PBEsol predicts that a slab model of the (100) surface of TiCo2Al2 (thickness t ≈ 11 Å) has a unit-cell parameter a of 2.806 Å, a length of lattice vector b of 15.82 Å, a mean nearest-neighbor separation of 2.419 Å and an out-of-plane distance between the outermost atoms of 9.835 Å.
r2SCAN gives Ti2Nb3Ta2C7 [Cm, no. 8] a unit-cell parameter a of 13.67 Å, a length of lattice vector b of 3.140 Å and a lattice parameter c of 7.679 Å.
PBEsol gives O substituting for N (O_{N}) in Mn2PdN [C2/m, no. 12] (1 out of 8) a unit-cell parameter a of 4.848 Å, a length of lattice vector b of 2.816 Å, a lattice parameter c of 6.709 Å, an average bond length at the dopant site (6 nearest neighbors) of 2.054 Å and a ΔV_atom/V_atom of 0.999 %.
r2SCAN gives Ni substituting for Pd in Zr3PtPd2Al3 [P31m] (1 in 6) a unit-cell parameter a of 6.845 Å, a lattice parameter c of 3.889 Å, an average bond length at the dopant site (9 nearest neighbors) of 2.695 Å and a ΔV_atom/V_atom of -1.105 %.
r2SCAN gives Ga3AlN2P2 [Amm2, no. 38] a unit-cell parameter a of 3.505 Å, a length of lattice vector b of 7.066 Å and a lattice parameter c of 9.872 Å.
r2SCAN gives CaRuSn [P4/nmm, no. 129] a unit-cell parameter a of 4.555 Å, a lattice parameter c of 6.860 Å, a ρ_calc of 6.063 g/cm^3, a mean nearest-neighbor separation of 2.790 Å and a shortest interatomic distance of 2.657 Å.
r2SCAN gives Ti substituting for Hf in HfNiCuIn [F-43m] (1 in 8) a unit-cell parameter a of 6.261 Å, an average bond length at the dopant site (8 nearest neighbors) of 2.660 Å and a ΔV_atom/V_atom of -0.880 %.
r2SCAN gives P substituting for As (P_{As}) (7-fold site) in Sc3As2 [Pnma, no. 62] (1 out of 16) a unit-cell parameter a of 7.127 Å, a length of lattice vector b of 3.875 Å, a lattice parameter c of 14.74 Å, an average bond length at the dopant site (7 nearest neighbors) of 2.697 Å and a ΔV_atom/V_atom of -0.507 %.
r2SCAN gives SrCu7O12 [Im-3] a unit-cell parameter a of 7.254 Å.
r²SCAN+D3(BJ) gives Be substituting for Bi (Be_{Bi}) in rhombohedral bismuth(III) selenide [R-3m, no. 166] (1 out of 14) a unit-cell parameter a of 4.103 Å, a lattice parameter c of 29.30 Å, an average bond length at the dopant site (6 nearest neighbors) of 3.025 Å and a ΔV_atom/V_atom of -2.263 %.
r2SCAN predicts that As substituting for S (As_{S}) (next to 1 Hf) in Ba2HfOS3 [Immm, no. 71] (1 out of 15) has a unit-cell parameter a of 4.135 Å, a length of lattice vector b of 5.060 Å, a lattice parameter c of 16.38 Å, a d_avg (doped site to nearest atom) of 2.737 Å and a ΔV_atom/V_atom of 0.927 %.
r2SCAN predicts that ScRhNi4 [F-43m, no. 216] has a unit-cell parameter a of 6.693 Å.
r2SCAN predicts that Ba substituting for La (Ba_{La}) in La2Au3GaAl4 [C222, no. 21] (1 out of 6) has a unit-cell parameter a of 6.293 Å, a length of lattice vector b of 6.301 Å, a lattice parameter c of 10.57 Å, an average bond length at the dopant site (16 nearest neighbors) of 3.461 Å and a ΔV_atom/V_atom of 1.482 %.
rVV10 predicts that In2HfSe3 [P21/m, no. 11] has a unit-cell parameter a of 8.194 Å, a length of lattice vector b of 3.915 Å and a lattice parameter c of 10.70 Å.
PBEsol gives Lu substituting for Cd in Cu2CdGeTe4 [I-42m] (1 in 4) a unit-cell parameter a of 6.174 Å, a lattice parameter c of 11.93 Å, an average bond length at the dopant site (4 nearest neighbors) of 2.875 Å and a ΔV_atom/V_atom of 1.405 %.
PBEsol gives Ta substituting for Ca in CaV2O6 [C2/m] (16.7% Ta) a unit-cell parameter a of 10.30 Å, a length of lattice vector b of 3.611 Å, a lattice parameter c of 7.036 Å, an average bond length at the dopant site (6 nearest neighbors) of 2.005 Å and a ΔV_atom/V_atom of -3.695 %.
r2SCAN gives AgIn4AlTe8 [P-42m, no. 111] a unit-cell parameter a of 6.282 Å and a lattice parameter c of 12.54 Å.
r2SCAN predicts that Ir substituting for Rh (Ir_{Rh}) (next to 1 Mn, 5 Rh and 8 Ti) in Ti4MnRh3 [P4/mmm, no. 123] (1 out of 12) has a unit-cell parameter a of 2.984 Å, a lattice parameter c of 12.81 Å, an average bond length at the dopant site (14 nearest neighbors) of 2.838 Å and a ΔV_atom/V_atom of 0.117 %.
PBEsol predicts that TaRh2 [C2/m] has a unit-cell parameter a of 4.687 Å, a length of lattice vector b of 8.434 Å, a lattice parameter c of 2.799 Å, a ρ_calc of 14.47 g/cm^3, a mean nearest-neighbor separation of 2.728 Å and a mean nearest-neighbour (NN) distance of rhodium for a coordination number of 12 of 2.758 Å.
PBEsol gives K2BeO2 [P21/c, no. 14] a unit-cell parameter a of 7.034 Å, a length of lattice vector b of 5.734 Å and a lattice parameter c of 10.46 Å. In the lab, K2BeO2 (P21/c) shows a = 7.09 Å (X-ray diffraction, on the paper's own axes).
r2SCAN predicts that Ni substituting for Zn (Ni_{Zn}) (site 4 of 5) in Sr2PtZn7 [C222, no. 21] (1 out of 21) has a unit-cell parameter a of 5.989 Å, a length of lattice vector b of 6.117 Å, a lattice parameter c of 10.72 Å, an average bond length at the dopant site (5 nearest neighbors) of 2.420 Å and a ΔV_atom/V_atom of -0.508 %.
HSE06 predicts that Ca2NiN2 [I4/mmm, no. 139] has a unit-cell parameter a of 3.563 Å and a lattice parameter c of 12.17 Å. Experimentally, Ca2NiN2 (I4/mmm) has a = 3.572, c = 12.194 Å (powder XRD).
r2SCAN gives Pt substituting for Pd in Ir2PdZn4 [I4/mmm] (1 in 4) a unit-cell parameter a of 5.949 Å, a lattice parameter c of 5.943 Å, an average bond length at the dopant site (8 nearest neighbors) of 2.579 Å and a ΔV_atom/V_atom of 0.117 %.
HSE06 gives wurtz-stannite AgCd2GaSe4 [Pmn21] a unit-cell parameter a of 8.565 Å, a length of lattice vector b of 7.284 Å, a lattice parameter c of 6.957 Å, a ρ_calc of 5.497 g/cm^3, a mean nearest-neighbor separation of 2.508 Å and a mean nearest-neighbour (NN) distance of silver for a coordination number of 4 of 2.683 Å. In experiments on it, a = 8.405, b = 7.193, c = 6.843 Å (powder X-ray diffraction, on the paper's own axes). In experiments on AgCd2GaSe4 (orthorhombic wurtzite superstructure), the density is 5.763 g/cm³ (calculated from lattice parameters).
r2SCAN predicts that ScCuGe [P31m, no. 157] has a unit-cell parameter a of 6.500 Å and a lattice parameter c of 3.960 Å.
r2SCAN predicts that Sc3Rh2PdGa3 [P-62m, no. 189] has a unit-cell parameter a of 7.190 Å, a lattice parameter c of 3.382 Å, a ρ_calc of 7.198 g/cm^3, a mean nearest-neighbor separation of 2.662 Å and a shortest interatomic distance of 2.592 Å.
r2SCAN predicts that Sc3SiTe2 [C2/m, no. 12] has a unit-cell parameter a of 7.025 Å, a length of lattice vector b of 12.16 Å and a lattice parameter c of 7.121 Å.
r2SCAN predicts that Fe substituting for Mn (Fe_{Mn}) in B2 NiMn [Pm-3m, no. 221] (1 out of 16) has a unit-cell parameter a of 2.916 Å, an average bond length at the dopant site (8 nearest neighbors) of 2.490 Å and a ΔV_atom/V_atom of -0.321 %.
r2SCAN predicts that Au substituting for Cu in CuF3 [R-3c] (1 in 8) has a unit-cell parameter a of 4.994 Å, a lattice parameter c of 13.24 Å, an average bond length at the dopant site (6 nearest neighbors) of 1.933 Å and a ΔV_atom/V_atom of 1.066 %.
r2SCAN gives P substituting for O (P_{O}) (6-fold site) in orthorhombic La2CoO4 [Cmce, no. 64] (1 out of 16) a unit-cell parameter a of 5.572 Å, a length of lattice vector b of 12.92 Å, a lattice parameter c of 5.593 Å, an average bond length at the dopant site (2 nearest neighbors) of 2.092 Å and a ΔV_atom/V_atom of 5.330 %.
r2SCAN gives Li substituting for Mn (Li_{Mn}) in MnAlF5 [Cmcm, no. 63] (1 out of 6) a unit-cell parameter a of 3.569 Å, a length of lattice vector b of 9.751 Å, a lattice parameter c of 9.437 Å, an average bond length at the dopant site (6 nearest neighbors) of 2.181 Å and a ΔV_atom/V_atom of -2.524 %.
r2SCAN gives Sn substituting for Al (Sn_{Al}) in Ti5Al2C3 MAX phase (1 out of 8) a unit-cell parameter a of 3.072 Å, a lattice parameter c of 48.55 Å, an average bond length at the dopant site (12 nearest neighbors) of 2.996 Å and a ΔV_atom/V_atom of 0.628 %.